Computed values

intermetallic Sr2HgSn (Fm-3m, cubic) | HSE06 | volume: 33.1 Å3/atom
intermetallic CsPt3In4 (P4/mmm, tetragonal), no spin | r2SCAN | volume: 26.5 Å3/atom
V8O7Cl2 (P-3m1, trigonal) | r2SCAN+rVV10 | volume: 11.3 Å3/atom
Pa3Ge7Si2 (Amm2, orthorhombic) | r2SCAN | volume: 20.0 Å3/atom
silver rhenium oxide Ag3ReO5 (R-3, rhombohedral) | r2SCAN | volume: 16.8 Å3/atom
V2SiO4 (Fd-3m) | PBE | volume: 10.4 Å3/atom
intermetallic W3Tc (Pm-3n, cubic) | r2SCAN | volume: 15.7 Å3/atom
K4VP2I2 (P42/m, tetragonal) | r2SCAN | volume: 43.1 Å3/atom
rubidium protactinium sulfide RbPaS3 (Pm-3m, cubic) | r2SCAN | volume: 29.0 Å3/atom
rubidium tantalum oxide RbTaO3 (R-3, rhombohedral) | r2SCAN+rVV10 | volume: 16.1 Å3/atom; vs experimental value: RbTaO3 (C2/m): volume = 16.53 Å³/atom (diffraction)
intermetallic FeRh2Zn (P4/mmm, tetragonal) | r2SCAN | volume: 13.3 Å3/atom
intermetallic PtCdGa (P4/nmm, tetragonal) | r2SCAN | volume: 19.4 Å3/atom
Ag3VO4 (C2/c) | r2SCAN+rVV10 | volume: 14.1 Å3/atom; vs experimental value: volume = 14.55 Å³/atom (153 K, diffraction)
Mn3BC (Cmcm, orthorhombic) | r2SCAN | volume: 9.6 Å3/atom
CsCuAl2S4 (Pma2) | HSE06 | volume: 27.0 Å3/atom
neodymium ruthenium zinc boride NdRu2Zn2B (P4/mmm, tetragonal) | PBE | volume: 16.2 Å3/atom
KPF6 (Fm-3m, cubic) | PBE | volume: 20.2 Å3/atom; vs experimental value: KPF6 (Pa-3): volume = 14.32 Å³/atom (diffraction)
Ca(N3)2 (Fddd, orthorhombic) | PBE | volume: 13.7 Å3/atom
manganese titanium oxide MnTiO4 (I41md, tetragonal) | r2SCAN | volume: 9.8 Å3/atom
Cu3TiS3I (R3m, rhombohedral) | PBE | volume: 22.8 Å3/atom
NiPd2O4 (Fd-3m) | r2SCAN | volume: 11.2 Å3/atom
K2Cr3SbO8 (P21/c, monoclinic) | r2SCAN+U | volume: 14.1 Å3/atom
rubidium scandium chromium fluoride Rb4ScCr2F12 (Imma, orthorhombic) | r2SCAN+U | volume: 16.1 Å3/atom
lanthanum mercury antimonide La6Hg3Sb8 (C2, monoclinic) | r2SCAN+rVV10 | volume: 30.0 Å3/atom
osmium silicide OsSi2 (Cmce, orthorhombic) | r2SCAN | volume: 14.1 Å3/atom
iridium tin bismuth bromide IrSnBi3Br2 (C2/m, monoclinic) | PBE | volume: 35.6 Å3/atom
potassium copper fluoride KCuF4 (P-62m, hexagonal) | r2SCAN | volume: 14.3 Å3/atom
gallium vanadium oxide Ga4VO8 (C2/m, monoclinic) | r2SCAN+U | volume: 11.0 Å3/atom
intermetallic CuBe3 (P63/mmc, hexagonal) | r2SCAN | volume: 8.8 Å3/atom
Zr2CoAuSn2 (I-42d) | r2SCAN | volume: 20.7 Å3/atom
manganese iodide MnI2 (P63mc, hexagonal) | r2SCAN+U | volume: 36.1 Å3/atom
gadolinium aluminum fluoride GdAlF6 (Fm-3m, cubic) | r2SCAN | volume: 16.3 Å3/atom